Within TM, HgInPb in C2/m is found to have a volume of 27 Å³/atom.

Within GGA-PBEsol, YZrN2 in P4/mmm is found to have a volume of 13 Å³/atom.

Sc6WO12 in R-3 was studied in PET-OMat-S+D3(BJ) (machine-learned potential), where its volume equals 11 Å³/atom. Experimentally, Sc6WO12 (R-3) has a volume of 11.66 Å³/atom (diffraction).

BiVCl6 in R-3 (+1% uniaxial strain along [0001]) was studied in DFT-LDA, where its volume equals 22 Å³/atom.

Within GGA-PBEsol, Sc4Bi3Se in Cmmm (under an applied pressure of 3 GPa) is found to have a volume of 24 Å³/atom.

Within GGA-PBEsol, V4ZnC2As in P-6m2 (+1.5% uniaxial strain along [11-20]) is found to have a volume of 12 Å³/atom.

Pt5Cu3 in Cmmm was studied in r2SCAN+rVV10, where its volume equals 14 Å³/atom.

Within r²SCAN, HfAuAg4 in F-43m is found to have a volume of 18 Å³/atom.

Sr2AgAuBi2 in P-4m2 (ε_[100] = +1%, uniaxial) was studied in r²SCAN, where its volume equals 31 Å³/atom.

C6H18Cr2N12 in R-3 (ε_[1-100] = +1.6%, uniaxial) was studied in r2SCAN+rVV10, where its volume equals 10 Å³/atom.

BaMgAg in P4/nmm was studied in mBEEF, where its volume equals 32 Å³/atom.

Cu9In2Ge in P4/mmm ((110) biaxial strain, ε = +2%) was studied in r²SCAN, where its volume equals 14 Å³/atom.